Benchmark for L12 TiCo3

Volume
- expt.: 11.38 Å³/atom (diffraction)
- expt.: 11.80 Å³/atom (diffraction)
- calculated, GGA-PBEsol: 11.15 Å³/atom
- calculated, EAM (force field): 12.62 Å³/atom
- calculated, OFR2: 11.24 Å³/atom
- calculated, MACE-MPA-0 (machine-learned potential): 11.67 Å³/atom
- calculated, SOGGA: 11.05 Å³/atom
- calculated, r2SCAN meta-GGA: 11.54 Å³/atom
- calculated, PET-OMat-S (machine-learned potential): 11.41 Å³/atom
- calculated, AM05: 11.1 Å³/atom
- calculated, MEAM (force field): 11.71 Å³/atom
- calculated, SevenNet-0 (machine-learned potential): 11.67 Å³/atom
- calculated, CHGNet 0.3.0 (machine-learned potential): 11.62 Å³/atom
- calculated, GGA-PBE: 11.69 Å³/atom
- calculated, DFT-LDA: 10.88 Å³/atom
- calculated, SevenNet-l3i5 (machine-learned potential): 11.69 Å³/atom

Lattice constant a
- expt.: 3.614 Å (cubic)
- expt.: 3.571 Å (diffraction)
- calculated, GGA-PBE: 3.602 Å
- calculated, GGA-PBEsol: 3.544 Å